Relaxed structures from a DFT study of Gd on Al's site in Y3Al5O12 (Ia-3d)

They can include metastable forms and reference structures, such as a clean host or a free molecule. Learned potentials proposed many of the starting structures, and made any amorphous part.

A periodic cell (Al19GdO48Y12), relaxed in r2SCAN with forces of up to 0.29 eV/Å left:
80
Lattice="6.0052 6.0052 -6.0052 6.0052 6.0052 6.0052 6.0052 -6.0052 -6.0052" pbc="T T T"
O 11.641 0.78 -9.969
Al 10.491 0.02 -8.897
O 13.249 2.429 -8.621
O 9.328 1.222 -8.35
Al 12.006 2.994 -7.514
O 8.423 3.404 -7.201
O 7.778 -0.399 -6.617
O 6.787 -3.963 -6.38
O 11.403 1.773 -6.405
O 12.602 4.207 -6.373
Y 14.927 4.483 -6.053
Al 9 -1.506 -6.012
Al 6.006 0 -6.007
Y 8.982 1.497 -6.013
Al 9.122 4.483 -5.986
O 6.651 1.74 -5.641
O 10.213 -0.366 -5.416
O 13.751 6.371 -5.362
O 8.049 5.633 -5.227
O 8.435 -2.613 -4.769
O 14.412 2.637 -4.789
O 9.67 3.319 -4.786
Y 6.053 -2.915 -4.486
Al 5.986 2.89 -4.484
Y 12.007 2.979 -4.506
O 12.378 0.646 -4.267
O 6.373 -0.589 -4.208
O 11.612 5.397 -4.235
O 8.643 1.217 -3.607
O 15.416 4.812 -3.591
O 9.398 7.244 -3.58
O 7.202 3.589 -3.406
O 13.229 8.405 -3.373
O 4.784 2.341 -3.322
Y 10.49 -0.046 -3.09
Al 3.004 -3.003 -3.005
Y 4.505 0.004 -2.981
Al 7.514 0.006 -2.996
Al 3.004 3.004 -3.004
Al 9.009 3.003 -3.005
Al 10.503 5.999 -3.013
Y 13.509 6.001 -3.028
Y 7.532 6.052 -2.917
O 13.234 3.664 -2.686
O 4.79 -2.401 -2.637
O 10.817 2.416 -2.603
O 8.621 -1.238 -2.429
O 2.602 1.196 -2.418
O 9.376 4.787 -2.401
O 6.406 0.608 -1.774
O 11.643 6.596 -1.8
O 5.643 5.36 -1.741
Y 6.011 3.028 -1.503
Al 12.032 3.115 -1.524
Y 11.967 8.92 -1.526
O 8.348 2.685 -1.224
O 3.606 3.37 -1.218
O 9.584 8.621 -1.24
O 9.969 0.371 -0.782
O 4.267 -0.366 -0.648
O 7.806 6.373 -0.592
O 11.366 4.266 -0.367
Gd 0.003 0 -0.002
Al 6.006 0.001 -0.001
Y 3.09 1.522 0.046
Al 8.897 1.522 -0.023
Y 9.035 4.508 0.003
Al 6.007 6.006 -0.001
Al 9.018 7.514 0.004
O 5.416 1.8 0.364
O 6.615 4.233 0.397
O 11.232 9.968 0.37
O 10.239 6.406 0.607
O 9.596 2.601 1.193
Al 6.012 3.011 1.506
O 8.691 4.782 2.339
O 4.768 3.578 2.613
Al 7.53 5.984 2.889
Al 3.004 3.003 3.001
O 6.378 5.225 3.961

A periodic cell (Al19GdO48Y12, charge +2), relaxed in r2SCAN with forces of up to 0.33 eV/Å left:
80
Lattice="6.0052 6.0052 -6.0052 6.0052 6.0052 6.0052 6.0052 -6.0052 -6.0052" pbc="T T T"
O 11.515 -0.448 -10.287
Al 10.384 -0.252 -8.845
O 13.151 2.289 -8.72
O 9.447 1.169 -8.445
Al 12.003 2.959 -7.529
O 8.471 3.381 -7.238
O 7.758 -0.315 -6.598
O 11.387 1.777 -6.396
O 12.594 4.192 -6.385
O 6.808 -3.767 -6.294
Al 8.969 -1.472 -6.022
Y 9.035 1.518 -6.024
Al 9.122 4.494 -6.003
Y 14.831 4.501 -6.023
Al 12.003 6.008 -5.998
O 6.559 1.911 -5.672
O 10.218 -0.365 -5.455
O 13.749 6.397 -5.357
O 8.001 5.66 -5.307
O 5.291 4.372 -5.168
O 14.362 2.605 -4.781
O 9.654 3.337 -4.773
O 8.461 -2.553 -4.734
Y 6.141 -2.635 -4.489
Y 11.987 2.971 -4.489
Al 6.029 2.899 -4.356
O 12.352 0.626 -4.284
O 6.367 -0.445 -4.22
O 11.606 5.407 -4.234
O 8.66 1.209 -3.618
O 15.224 4.715 -3.572
O 9.374 7.238 -3.557
O 13.278 8.414 -3.392
O 4.761 2.37 -3.282
O 7.261 3.555 -3.322
Y 10.448 -0.124 -3.17
Al 3.093 -3.027 -3.038
Al 7.513 0.045 -2.965
Al 9.047 2.97 -2.968
Al 14.92 2.962 -2.978
Y 7.574 5.916 -2.975
Al 10.51 6.018 -3.007
Y 13.472 6.023 -3.04
Al 9.01 8.99 -2.987
Y 4.475 0.046 -2.948
O 4.834 -2.348 -2.651
O 13.171 3.674 -2.671
O 10.821 2.372 -2.54
O 8.537 -1.28 -2.429
O 2.523 1.171 -2.38
O 9.407 4.78 -2.402
O 6.4 0.635 -1.752
O 5.676 5.385 -1.755
O 11.636 6.673 -1.815
Y 12.064 8.948 -1.6
Al 11.982 3.211 -1.504
Y 6.034 2.999 -1.44
O 8.383 2.674 -1.182
O 3.577 3.395 -1.216
O 9.65 8.711 -1.169
O 9.966 0.294 -0.791
O 4.267 -0.341 -0.635
O 7.822 6.38 -0.629
O 11.345 4.383 -0.374
Gd 12.103 0.263 -0.306
Al 8.951 1.502 -0.009
Y 9.049 4.522 0.006
Al 6.024 6.023 -0.024
Al 11.969 6.124 -0.019
Al 9.011 7.532 -0.001
Y 3.138 1.563 0.099
O 5.412 1.803 0.391
O 6.626 4.243 0.4
O 10.227 6.451 0.628
O 9.766 2.535 1.189
Al 6.032 3.018 1.502
O 8.72 4.759 2.305
O 4.777 3.553 2.615
Al 7.535 5.952 2.813
O 6.389 5.161 3.9

A periodic cell (Al19GdO48Y12), relaxed in r2SCAN with forces of up to 0.11 eV/Å left:
80
Lattice="6.0052 6.0052 -6.0052 6.0052 6.0052 6.0052 6.0052 -6.0052 -6.0052" pbc="T T T"
O 11.604 0.587 -10.242
Al 10.511 -0.003 -9.002
O 13.15 2.42 -8.654
O 9.418 1.238 -8.412
Al 11.962 3.002 -7.516
O 8.427 3.364 -7.21
O 7.871 -0.353 -6.579
O 12.667 4.19 -6.451
O 6.589 -4.216 -6.363
O 11.369 1.807 -6.355
Al 9.06 -1.49 -5.997
Al 6.08 0.033 -5.969
Al 11.999 0.008 -5.988
Y 9.015 1.515 -5.963
Al 8.997 4.508 -5.994
Y 15.02 4.483 -6.034
Al 12.086 5.966 -6.031
O 6.66 1.808 -5.549
O 10.252 -0.36 -5.358
O 7.749 5.602 -5.421
O 13.876 6.351 -5.421
O 8.356 -2.554 -4.809
O 14.432 2.635 -4.788
O 9.593 3.444 -4.718
Y 6.002 -2.97 -4.515
Al 5.957 2.996 -4.483
Y 12.077 2.982 -4.516
O 11.946 5.236 -4.315
O 6.369 -0.599 -4.208
O 12.387 0.606 -4.203
O 9.08 7.32 -3.76
O 8.647 1.207 -3.593
O 15.423 4.762 -3.587
O 4.765 2.357 -3.353
O 13.272 8.426 -3.398
O 7.145 3.578 -3.346
Al 3.017 -2.994 -3.008
Al 8.937 -2.974 -3.033
Y 4.497 -0.004 -2.998
Al 7.508 -0.004 -2.997
Y 10.519 -0.002 -2.998
Al 3.017 2.988 -2.985
Al 8.934 2.968 -2.96
Y 7.393 6.005 -2.996
Gd 10.51 5.997 -2.997
Y 13.631 6.003 -2.997
O 4.765 -2.364 -2.641
O 10.79 2.444 -2.632
O 13.273 3.577 -2.596
O 8.648 -1.213 -2.401
O 2.63 1.202 -2.387
O 9.075 4.684 -2.232
O 6.368 0.592 -1.787
O 5.599 5.411 -1.757
O 11.942 6.765 -1.681
Y 6.002 2.965 -1.478
Al 12.024 3.004 -1.503
Y 12.075 9.02 -1.48
O 9.593 8.562 -1.274
O 8.355 2.547 -1.185
O 3.648 3.355 -1.187
O 10.251 0.352 -0.636
O 7.749 6.403 -0.573
O 4.227 -0.368 -0.548
O 11.428 4.28 -0.439
Y 2.94 1.514 -0.009
Al 9.06 1.483 0.003
Y 8.945 4.484 0.021
Al 8.997 7.497 0
Al 11.999 11.996 -0.005
O 5.424 1.72 0.448
O 6.589 4.211 0.37
O 11.369 10.197 0.362
O 10.231 6.367 0.561
O 9.653 2.644 1.198
Al 6.018 2.995 1.514
O 8.635 4.796 2.399
O 4.784 3.555 2.644
Al 7.508 6.002 3.009
O 6.38 5.392 4.214

A periodic cell (Al19GdO48Y12, charge +2), relaxed in r2SCAN with forces of up to 0.43 eV/Å left:
80
Lattice="6.0052 6.0052 -6.0052 6.0052 6.0052 6.0052 6.0052 -6.0052 -6.0052" pbc="T T T"
O 11.629 0.615 -10.214
Al 10.505 0.023 -9.001
Al 9.039 3.048 -8.955
O 13.292 2.388 -8.659
O 9.39 1.252 -8.388
Al 12.026 3.009 -7.522
O 8.44 3.381 -7.152
O 7.857 -0.368 -6.517
O 11.376 1.787 -6.407
O 6.67 -4.251 -6.339
O 12.579 4.225 -6.345
Al 11.98 0.008 -5.998
Y 8.997 1.515 -5.967
Y 15.016 4.516 -5.972
Al 6.014 5.982 -5.977
Al 9.048 -1.513 -5.95
Al 6.107 0.04 -5.946
Al 9.05 4.546 -5.937
O 6.637 1.796 -5.552
O 7.796 5.664 -5.354
O 13.767 6.351 -5.406
O 10.245 -0.362 -5.347
O 14.42 2.644 -4.796
O 8.512 -2.731 -4.733
O 9.682 3.476 -4.654
Y 12.074 2.837 -4.569
Y 5.986 -3.011 -4.515
Al 5.938 3.003 -4.512
O 11.47 5.844 -4.428
O 6.389 -0.649 -4.225
O 12.357 0.629 -4.174
O 10.099 6.414 -4.151
O 8.661 1.215 -3.62
O 15.369 4.834 -3.617
O 4.729 2.405 -3.384
O 7.149 3.573 -3.412
O 13.243 8.475 -3.403
Y 4.485 0.04 -3.065
Y 13.596 6.204 -3.064
Al 7.491 0.039 -3.038
Al 15.011 3.061 -3.028
Y 7.461 6.003 -2.989
Al 8.974 -2.791 -2.926
Y 10.516 0.012 -2.948
Al 8.831 2.919 -2.939
O 4.827 -2.402 -2.659
O 13.087 3.769 -2.72
O 10.78 2.501 -2.575
Gd 10.833 5.053 -2.531
O 2.557 1.296 -2.415
O 8.609 -1.132 -2.346
O 8.867 4.651 -2.086
O 6.344 0.643 -1.879
O 5.635 5.416 -1.796
O 11.89 6.723 -1.689
Al 12.125 2.894 -1.483
Y 5.965 3.079 -1.534
Y 12.042 8.992 -1.488
O 9.581 8.611 -1.267
O 8.284 2.508 -1.172
O 3.538 3.418 -1.248
O 4.205 -0.364 -0.741
O 10.238 0.38 -0.583
O 7.719 6.445 -0.537
O 11.472 4.205 -0.441
Al 6.003 0.084 -0.182
Y 3.045 1.48 -0.105
Al 9.006 1.483 0.028
Al 9.013 7.496 -0.012
Y 8.805 4.466 0.145
O 5.403 1.891 0.228
O 6.561 4.261 0.402
O 11.368 10.217 0.355
O 10.223 6.322 0.538
O 9.614 2.633 1.232
Al 5.956 3 1.489
O 8.637 4.814 2.458
O 4.757 3.582 2.663
Al 7.495 6.013 3.042
O 6.37 5.408 4.241

A periodic cell (Al19GdO48Y12, charge +4, atomic moments summing to 1.7 μB), relaxed in r2SCAN with forces of up to 0.23 eV/Å left:
80
Lattice="6.0052 6.0052 -6.0052 6.0052 6.0052 6.0052 6.0052 -6.0052 -6.0052" pbc="T T T"
O 11.659 0.606 -10.197
Al 10.509 0.02 -9.01
Al 9.046 3.052 -8.932
O 13.301 2.389 -8.64
O 9.406 1.256 -8.393
Al 12.03 3.023 -7.51
O 8.45 3.377 -7.147
O 7.857 -0.355 -6.545
O 11.39 1.782 -6.409
O 6.678 -4.279 -6.324
O 12.543 4.26 -6.31
Al 9.039 -1.507 -5.954
Al 6.109 0.045 -5.954
Al 11.985 0.001 -6.003
Y 9.029 1.501 -5.997
Al 9.068 4.545 -5.974
Y 15.005 4.521 -5.976
Al 6.011 5.973 -5.956
O 6.632 1.791 -5.582
O 10.257 -0.379 -5.362
O 13.731 6.393 -5.389
O 7.869 5.675 -5.302
O 14.41 2.65 -4.805
O 8.499 -2.727 -4.74
Y 12.108 2.782 -4.564
O 9.715 3.541 -4.632
Y 6.017 -3.01 -4.497
Al 5.931 2.992 -4.533
O 11.324 5.9 -4.417
O 6.38 -0.64 -4.232
O 12.381 0.588 -4.186
O 10.124 6.469 -4.117
O 8.675 1.194 -3.692
O 15.358 4.845 -3.626
O 4.719 2.408 -3.395
O 7.148 3.566 -3.439
O 13.246 8.474 -3.388
Al 7.508 0.036 -3.076
Y 4.495 0.06 -3.062
Al 8.824 2.876 -3.068
Y 10.529 0.001 -2.954
Al 15.009 3.073 -3.049
Y 13.612 6.197 -3.008
Al 8.967 -2.778 -2.926
Y 7.433 5.971 -2.944
O 4.831 -2.392 -2.651
O 13.031 3.8 -2.724
O 10.778 2.46 -2.578
Gd 10.815 4.966 -2.463
O 2.54 1.325 -2.421
O 8.61 -1.122 -2.348
O 8.852 4.449 -1.981
O 6.407 0.7 -1.89
O 5.626 5.412 -1.792
O 11.824 6.677 -1.719
Al 12.13 2.841 -1.483
Y 5.91 3.116 -1.548
Y 12.02 8.995 -1.492
O 8.236 2.411 -1.265
O 3.531 3.44 -1.27
O 9.59 8.629 -1.269
O 4.221 -0.325 -0.737
O 10.229 0.385 -0.557
O 7.745 6.439 -0.573
O 11.478 4.181 -0.454
Al 6.02 0.117 -0.218
Y 3.007 1.517 -0.153
Al 9.017 7.518 -0.026
Al 9.026 1.477 0.079
O 5.396 1.896 0.235
Y 8.822 4.542 0.262
O 6.594 4.256 0.39
O 11.371 10.225 0.357
O 10.218 6.337 0.545
O 9.609 2.661 1.223
Al 5.975 3.014 1.487
O 8.65 4.826 2.507
O 4.755 3.573 2.647
Al 7.496 6.019 3.069
O 6.38 5.41 4.268

A periodic cell (Al19GdO48Y12, charge +1, atomic moments summing to 0.9 μB), relaxed in r2SCAN with forces of up to 0.13 eV/Å left:
80
Lattice="6.0052 6.0052 -6.0052 6.0052 6.0052 6.0052 6.0052 -6.0052 -6.0052" pbc="T T T"
O 11.61 0.589 -10.243
Al 10.508 -0.004 -9.009
O 13.153 2.458 -8.635
O 9.396 1.217 -8.413
Al 11.951 3.016 -7.502
O 8.414 3.357 -7.225
O 7.869 -0.391 -6.551
O 6.596 -4.221 -6.379
O 11.38 1.797 -6.363
O 12.632 4.211 -6.419
Al 9.097 -1.501 -6.009
Al 12.014 0.008 -5.996
Y 9.034 1.502 -5.99
Al 8.998 4.49 -6.002
Y 15.011 4.488 -6.032
Al 12.055 5.978 -6.011
Al 6.09 -0.015 -5.922
O 6.672 1.788 -5.538
O 10.266 -0.37 -5.359
O 7.741 5.579 -5.439
O 13.854 6.352 -5.421
O 8.344 -2.53 -4.788
O 14.432 2.639 -4.813
O 9.601 3.394 -4.763
Y 5.968 -3.02 -4.505
Al 5.962 3.007 -4.483
Y 12.039 3.011 -4.509
O 11.846 5.297 -4.259
O 6.386 -0.622 -4.182
O 12.386 0.618 -4.22
O 8.959 7.403 -3.871
O 8.64 1.22 -3.599
O 15.423 4.759 -3.605
O 4.776 2.361 -3.358
O 7.166 3.598 -3.352
O 13.249 8.41 -3.4
Al 8.905 -2.917 -2.999
Y 4.498 -0.023 -3.002
Al 7.509 0.018 -2.977
Y 10.521 0.038 -2.999
Al 3.019 2.983 -3.016
Al 8.977 3.001 -2.99
Y 7.391 5.957 -3.009
Y 13.615 5.959 -3.008
Gd 10.504 6.302 -2.979
O 4.749 -2.38 -2.639
O 10.795 2.424 -2.633
O 13.271 3.581 -2.612
O 8.654 -1.189 -2.374
O 2.631 1.199 -2.426
O 9.207 4.757 -2.33
O 6.362 0.608 -1.772
O 5.599 5.402 -1.77
O 12 6.771 -1.606
Y 6.009 2.956 -1.481
Al 12.021 3.014 -1.507
Y 12.106 9.076 -1.486
O 9.608 8.501 -1.316
O 8.385 2.59 -1.21
O 3.646 3.341 -1.2
O 4.208 -0.369 -0.577
O 10.244 0.355 -0.629
O 7.768 6.377 -0.598
O 11.433 4.257 -0.4
Y 2.916 1.481 -0.109
Al 11.995 -0.011 -0.012
Al 9.04 1.488 -0.01
Y 8.98 4.485 -0.009
Al 8.998 7.484 0.001
O 6.597 4.205 0.357
O 11.366 10.192 0.352
O 5.385 1.722 0.462
O 10.245 6.365 0.568
O 9.637 2.632 1.197
Al 6.017 3.004 1.501
O 8.631 4.785 2.378
O 4.769 3.523 2.644
Al 9.006 2.999 2.983
Al 7.506 5.997 2.976
O 6.378 5.399 4.197

A periodic cell (Al19GdO48Y12, charge +3, atomic moments summing to 0.9 μB), relaxed in r2SCAN with forces of up to 0.64 eV/Å left:
80
Lattice="6.0052 6.0052 -6.0052 6.0052 6.0052 6.0052 6.0052 -6.0052 -6.0052" pbc="T T T"
O 11.645 0.611 -10.204
Al 10.511 0.015 -9.005
Al 9.041 3.048 -8.957
O 13.283 2.408 -8.643
O 9.406 1.25 -8.384
Al 12.011 3.024 -7.509
O 8.441 3.374 -7.153
O 7.857 -0.359 -6.538
O 11.375 1.781 -6.409
O 6.681 -4.279 -6.318
O 12.544 4.246 -6.312
Al 9.041 -1.511 -5.952
Al 11.97 -0.005 -5.997
Y 9.009 1.515 -5.956
Al 9.055 4.533 -5.961
Y 15.009 4.513 -5.969
Al 6.01 5.973 -5.956
Al 6.109 0.046 -5.949
O 6.633 1.795 -5.563
O 13.726 6.356 -5.384
O 10.237 -0.368 -5.345
O 7.857 5.677 -5.309
O 14.422 2.636 -4.807
O 8.505 -2.741 -4.74
Y 12.105 2.773 -4.569
O 9.722 3.525 -4.636
Y 5.984 -3.014 -4.503
Al 5.943 3 -4.512
O 11.362 5.888 -4.454
O 6.393 -0.648 -4.238
O 12.355 0.594 -4.177
O 10.165 6.485 -4.139
O 8.668 1.23 -3.634
O 15.367 4.838 -3.624
O 4.727 2.404 -3.39
O 7.15 3.579 -3.411
O 13.239 8.466 -3.398
Y 4.488 0.042 -3.09
Al 7.495 0.052 -3.061
Al 15.017 3.062 -3.044
Y 13.627 6.206 -3.015
Al 8.956 -2.768 -2.925
Y 10.513 0.021 -2.935
Al 8.822 2.924 -2.942
Y 7.438 6.018 -2.937
O 4.82 -2.387 -2.652
O 13.078 3.767 -2.724
O 10.801 2.475 -2.568
Gd 10.864 4.996 -2.484
O 2.541 1.3 -2.433
O 8.602 -1.116 -2.344
O 8.899 4.661 -2.11
O 6.345 0.661 -1.907
O 5.623 5.405 -1.788
O 11.865 6.705 -1.712
Al 12.151 2.849 -1.475
Y 5.966 3.076 -1.538
Y 12.031 8.988 -1.488
O 3.527 3.426 -1.262
O 9.577 8.615 -1.276
O 8.291 2.512 -1.173
O 4.202 -0.341 -0.731
O 10.225 0.373 -0.561
O 11.49 4.181 -0.452
O 7.717 6.437 -0.543
Al 6.015 0.099 -0.239
Y 3.009 1.504 -0.17
Al 8.99 1.48 0.038
Al 9.017 7.49 -0.027
Y 8.797 4.462 0.149
O 5.397 1.887 0.238
O 6.565 4.257 0.393
O 11.378 10.219 0.361
O 10.225 6.31 0.524
O 9.611 2.628 1.239
Al 5.964 3.015 1.488
O 8.637 4.811 2.457
O 4.749 3.569 2.658
Al 7.49 5.997 3.044
O 6.377 5.405 4.262

A periodic cell (Al19GdO48Y12, charge +2), relaxed in r2SCAN with forces of up to 0.26 eV/Å left:
80
Lattice="6.0052 6.0052 -6.0052 6.0052 6.0052 6.0052 6.0052 -6.0052 -6.0052" pbc="T T T"
O 11.622 0.77 -9.957
Al 10.469 0.041 -8.857
O 13.224 2.435 -8.626
O 9.302 1.293 -8.311
Al 11.983 2.974 -7.496
O 8.15 3.866 -7.301
O 7.783 -0.407 -6.632
O 6.745 -4.024 -6.41
O 12.582 4.211 -6.384
O 11.432 1.746 -6.338
Y 14.905 4.47 -6.058
Al 8.993 -1.515 -6.023
Al 6.018 -0.029 -6.011
Y 8.997 1.436 -5.999
Al 9.133 4.626 -5.894
Gd 5.993 5.966 -5.909
O 6.696 1.739 -5.67
O 10.188 -0.36 -5.402
O 13.769 6.368 -5.393
O 8.051 5.726 -5.136
O 9.606 3.307 -4.89
O 8.427 -2.605 -4.768
O 14.386 2.634 -4.778
Y 6.042 -2.926 -4.495
Al 5.989 2.876 -4.502
Y 12.02 3.003 -4.503
O 11.599 5.379 -4.256
O 6.368 -0.611 -4.218
O 12.347 0.508 -4.091
O 8.611 1.212 -3.637
O 15.409 4.837 -3.578
O 9.445 7.302 -3.562
O 7.188 3.605 -3.431
O 13.23 8.417 -3.35
O 4.785 2.346 -3.337
Y 10.387 0.027 -3.095
Al 8.984 -2.974 -3.005
Y 4.542 0.022 -2.993
Al 7.484 -0.001 -3.002
Al 3.008 3.007 -3.004
Al 8.963 3.025 -3.034
Al 10.491 5.996 -3.04
Y 13.499 5.99 -3.045
Y 7.531 6.109 -2.86
O 10.777 2.437 -2.653
O 13.23 3.653 -2.681
O 4.73 -2.445 -2.602
O 8.592 -1.228 -2.424
O 2.633 1.182 -2.424
O 9.353 4.796 -2.443
O 6.401 0.624 -1.78
O 11.637 6.538 -1.81
O 5.63 5.385 -1.716
Y 6.005 3.037 -1.505
Al 12.012 3.09 -1.541
Y 11.793 8.75 -1.517
O 8.351 2.675 -1.266
O 3.609 3.378 -1.228
O 9.528 8.606 -1.245
O 10.027 0.344 -0.832
O 4.267 -0.32 -0.649
O 7.794 6.364 -0.534
O 11.375 4.247 -0.375
Al 8.91 1.497 -0.095
Y 9.069 4.505 -0.063
Al 6.011 0.023 -0.009
Y 3.101 1.57 0.046
Al 6.011 5.971 0.036
Al 9.007 7.508 0.03
O 11.208 9.923 0.325
O 5.419 1.821 0.389
O 6.624 4.231 0.394
O 10.27 6.429 0.582
O 9.629 2.554 1.122
Al 6.012 3.044 1.524
O 8.773 4.752 2.233
O 4.814 3.701 2.677
Al 9.036 2.968 2.815
Al 7.668 5.935 2.861
O 7.078 4.83 4.261

A periodic cell (Al39GdO96Y24), relaxed in r2SCAN with forces of up to 0.11 eV/Å left:
160
Lattice="0 0 -12.0104 0 12.0104 0 12.0104 0 0" pbc="T T T"
Y 9.014 4.516 -12.003
Al 3.11 10.493 -11.993
Y 3.096 1.531 -11.949
O 5.411 1.802 -11.631
O 6.605 4.227 -11.637
O 0.643 7.745 -11.649
O 11.232 9.975 -11.648
O 7.745 0.361 -11.367
O 4.222 5.646 -11.41
O 10.23 6.402 -11.394
O 2.034 11.647 -11.231
O 9.594 2.608 -10.815
O 8.399 8.639 -10.794
O 3.657 9.331 -10.792
O 2.459 3.411 -10.748
Al 6.013 3.022 -10.498
Y 0.061 3.097 -10.48
Al 11.993 8.9 -10.493
Y 6.005 8.987 -10.502
O 0.379 5.411 -10.209
O 6.375 6.612 -10.221
O 5.609 11.394 -10.23
O 11.648 0.78 -9.975
O 3.412 1.263 -9.552
O 8.641 4.787 -9.617
O 2.635 7.223 -9.608
O 9.403 10.815 -9.595
O 7.223 2.402 -9.376
O 4.816 3.639 -9.357
O 1.196 9.594 -9.402
O 10.791 8.354 -9.331
Al 4.508 -0.001 -8.998
Al 3.038 3.038 -8.973
Al 9.009 2.998 -9.011
Al 1.513 6.013 -8.989
Y 4.51 6.021 -9.001
Al 7.505 5.999 -9.009
Y 10.502 6.006 -8.987
Al 2.999 9.009 -9.012
Al 9.012 9.011 -9.009
Y 7.495 12.003 -9.013
Al 10.493 0.018 -8.9
Y 1.534 0.061 -8.914
O 1.262 2.459 -8.599
O 10.795 3.611 -8.639
O 4.793 8.403 -8.627
O 7.223 9.617 -8.64
O 9.331 1.219 -8.354
O 2.653 4.816 -8.371
O 8.627 7.218 -8.403
O 3.371 10.794 -8.399
O 5.646 0.6 -7.789
O 6.377 5.402 -7.789
O 0.373 6.605 -7.784
O 11.65 11.368 -7.745
Al -0.001 3.013 -7.501
Y 6.021 3.009 -7.501
Y 0.007 9.013 -7.496
Al 6.011 9.009 -7.504
O 3.639 2.653 -7.195
O 8.403 3.383 -7.218
O 2.394 8.64 -7.223
O 9.608 9.376 -7.223
O 1.801 0.38 -6.599
O 10.221 5.636 -6.612
O 4.222 6.378 -6.609
O 7.783 11.637 -6.605
O 11.394 1.78 -6.402
O 0.6 4.221 -6.365
O 6.609 7.789 -6.378
O 5.398 10.221 -6.375
Al 0 0 -6.005
Al 6.005 0 -6.005
Al 3.022 1.513 -5.998
Y 8.987 1.507 -6.006
Y 3.009 4.51 -5.99
Al 9.009 4.506 -5.999
Al 0 6.005 -6.005
Al 6.005 6.005 -6.005
Al 3.001 7.504 -6.011
Y 9.001 7.5 -6.02
Y 3.023 10.503 -6.005
Al 8.988 10.498 -6.013
O 6.612 1.789 -5.635
O 5.402 4.221 -5.633
O 11.41 7.79 -5.646
O 0.616 10.23 -5.609
O 4.227 0.374 -5.405
O 7.789 5.633 -5.402
O 1.789 6.375 -5.398
O 10.209 11.631 -5.411
O 2.402 2.635 -4.787
O 9.616 3.37 -4.787
O 3.607 8.627 -4.793
O 8.371 9.358 -4.816
Al 5.999 3.001 -4.506
Y 12.003 2.998 -4.516
Al 0.001 8.998 -4.508
Y 5.99 9.001 -4.51
O 0.361 0.643 -4.265
O 11.637 5.406 -4.226
O 5.633 6.609 -4.221
O 6.364 11.411 -4.221
O 2.68 10.791 -3.657
O 8.64 1.216 -3.611
O 3.383 4.793 -3.607
O 9.357 7.195 -3.639
O 4.787 2.394 -3.37
O 7.218 3.607 -3.384
O 1.216 8.399 -3.372
O 10.747 9.552 -3.411
Y 10.479 11.949 -3.096
Al 1.518 11.992 -3.11
Y 4.514 0.007 -2.997
Al 7.502 0.001 -3.013
Al 2.998 2.999 -3.001
Al 9.011 3.001 -2.998
Y 1.508 6.005 -3.023
Al 4.506 6.011 -3.002
Y 7.501 5.99 -3.01
Al 10.497 5.998 -3.022
Al 3.001 9.012 -2.999
Al 8.973 8.973 -3.038
O 1.219 3.656 -2.68
O 7.195 8.372 -2.653
O 10.815 2.416 -2.608
O 4.787 9.608 -2.635
O 8.599 10.748 -2.459
O 2.608 1.196 -2.416
O 9.375 4.787 -2.402
O 3.37 7.223 -2.394
O 0.363 11.23 -2.035
O 6.401 0.617 -1.781
O 5.636 5.398 -1.79
O 11.631 6.599 -1.802
Y 6.005 3.023 -1.508
Al 0.017 3.111 -1.518
Y 11.95 8.914 -1.533
Al 5.998 8.989 -1.513
O 9.551 8.6 -1.262
O 8.353 2.679 -1.219
O 3.611 3.371 -1.216
O 2.416 9.402 -1.195
O 9.976 0.363 -0.779
O 1.78 5.609 -0.617
O 7.789 6.364 -0.6
O 4.266 11.649 -0.643
O 0.778 2.035 -0.363
O 11.367 4.266 -0.362
O 5.405 7.784 -0.373
O 6.599 10.209 -0.379
Y 8.914 10.479 -0.061
Gd 0.001 0 -0.001
Al 6.005 0 0
Al 8.9 1.517 -0.017
Al 3.013 4.509 -0.001
Al 0 6.005 0
Al 6.005 6.005 0
Y 2.997 7.494 -0.007
Al 8.997 7.502 0.001
